Formula & Space group & Case & Theory & Remark & Result & observed \\
\hline
cubic RhGe & F4̄3m, #216 & - & r²SCAN & - & average DOS within approximately ±0.2 eV of the Fermi level 0.368 states/eV per atom; Fermi velocity averaged over the Fermi surface 8.921 10⁵ m/s; ΔE relative to Pm3̄m 170.4 meV per atom & - \\
rhombohedral CsLiNb₂S₆ & R32, #155 & - & GGA-PBE & doubtful: it includes the strain energy of another functional's geometry & E_f -0.9 eV per atom & - \\
tetragonal RbZn₄As₃ & P4/mmm, #123 & - & GGA-PBEsol & - & volume per atom 22 Å³ per atom & volume = 22.52 Å³/atom (200 K, diffraction) \\
orthorhombic Zr₂MoRu₃Si₃ & Amm2, #38 & +1% uniaxial strain along [100] & PET-OMat-S (machine-learned potential) & - & volume per atom 15 Å³ per atom & - \\